1. PbSiGe$_{2}$ (space group P$\bar{4}$m2, tetragonal), P$\bar{4}$m2 atomic arrangement: GGA-PBE average volume per atom 27 Å^3/atom
2. antiperovskite Sc$_{3}$InB, at p = 3 GPa: LAK average volume per atom 20 Å^3/atom [lab value: Sc3InB (Pm-3m) at ambient pressure: volume = 18.96 Å³/atom (diffraction)]
3. ZnSnO$_{3}$ (space group C2/m, monoclinic): rigid-ion Morse (force field) average volume per atom 12 Å^3/atom
4. Pb2SnHgTe4 (space group P4/mmm): PET-MAD-S 1.6 (machine-learned potential) average volume per atom 33 Å^3/atom
5. SnMoS4 (space group P-6m2): PBE+D3(BJ) average volume per atom 19 Å^3/atom
6. rock-salt YAs (space group Fm$\bar{3}$m, cubic): LDA average volume per atom 23 Å^3/atom [lab value: volume = 24.21 Å³/atom (diffraction)]
7. W$_{2}$TeO$_{9}$ (space group Cmmm, orthorhombic), uniaxial strain ∥ [001]: -2.4%: GGA-PBEsol average volume per atom 15 Å^3/atom
8. B1 PbS, at p = 1.5 GPa: rSCAN average volume per atom 26 Å^3/atom [lab value: PbS (Fm-3m) at ambient pressure: volume = 26.15 Å³/atom (diffraction)]
9. Chevrel phase LuMo$_{6}$S$_{8}$, biaxially strained by +1.2% in the (0001) plane: PET-OMat-S (machine-learned potential) average volume per atom 18 Å^3/atom
10. Hf$_{2}$ZrS$_{6}$ (space group R$\bar{3}$, rhombohedral), biaxially strained by +2.25% in the (0001) plane: PBE+D3(BJ) average volume per atom 22 Å^3/atom
11. ScInGaN3 (space group C2/m): GGA-PBE average volume per atom 11 Å^3/atom
12. skutterudite FeSb$_{3}$: PET-OMat-S (machine-learned potential) average volume per atom 24 Å^3/atom
13. RuPdGe (space group P4/nmm): PET-OMat-S (machine-learned potential) average volume per atom 16 Å^3/atom
14. CsPbCl$_{3}$ (space group Pnma, orthorhombic): PW91 average volume per atom 35 Å^3/atom [lab value: CsPbCl3 (Pm-3m): volume = 35.22 Å³/atom (diffraction)]
15. InSe (space group R3m, rhombohedral): CHGNet 0.3.0+D3(BJ) (machine-learned potential) average volume per atom 29 Å^3/atom
16. IrPtCoAl3 (space group P4mm): GGA-PBEsol average volume per atom 13 Å^3/atom
17. B2 W$_{0.5}$Mo$_{0.5}$ (space group Pm$\bar{3}$m, cubic): LDA average volume per atom 15 Å^3/atom
18. Nb$_{2}$CSi (space group Pmmn, orthorhombic): GGA-PBE average volume per atom 14 Å^3/atom
19. NaInO$_{2}$ (space group R$\bar{3}$m, rhombohedral): GGA-PBE average volume per atom 13 Å^3/atom
20. TiCo$_{2}$Be (space group Fm$\bar{3}$m, cubic): PET-OMat-S (machine-learned potential) average volume per atom 11 Å^3/atom
21. Hf$_{2}$ZrGeO$_{8}$ (space group Amm2, orthorhombic): GGA-PBE average volume per atom 11 Å^3/atom
22. Rb$_{2}$InCuCl$_{6}$ (space group Fm$\bar{3}$m, cubic): GGA-PBEsol average volume per atom 25 Å^3/atom
23. ordered Sn$_{0.75}$Si$_{0.25}$ (space group P$\bar{4}$m2, tetragonal), uniaxial strain ∥ [110]: -0.8%: GFN1-xTB (tight binding) average volume per atom 31 Å^3/atom
24. CdGeNBi (space group P3m1, trigonal): GGA-PBE average volume per atom 24 Å^3/atom
25. Sc$_{6}$GaN$_{7}$ (space group Immm, orthorhombic), biaxially strained by -1% in the (100) plane: PET-MAD-S 1.6 (machine-learned potential) average volume per atom 11 Å^3/atom
26. marcasite-type OsP$_{2}$: GGA-PBE average volume per atom 15 Å^3/atom [lab value: volume = 14.45 Å³/atom (120 K, diffraction)]
27. TaCo$_{6}$Ge$_{6}$ (space group P6/mmm, hexagonal), uniaxial strain ∥ [1$\bar{1}$00]: -1%: GGA-PBE average volume per atom 13 Å^3/atom
28. K2TiMoO6 (space group #123): GGA-PBEsol average volume per atom 12 Å^3/atom
29. GeScBiTe4 (space group I-4m2), +3% uniaxial strain along [001]: r²SCAN average volume per atom 33 Å^3/atom
30. MnCoPdNi (space group Pmm2, orthorhombic), biaxially strained by -2% in the (001) plane: LDA (remark: doubtful) average volume per atom 11 Å^3/atom
31. ZrTi$_{2}$N$_{3}$ (space group P$\bar{3}$m1, trigonal), biaxially strained by +1.5% in the (10$\bar{1}$0) plane: PET-OMat-S (machine-learned potential) average volume per atom 11 Å^3/atom
32. CdHgS2 (space group P3m1): PET-OMat-S (machine-learned potential) average volume per atom 27 Å^3/atom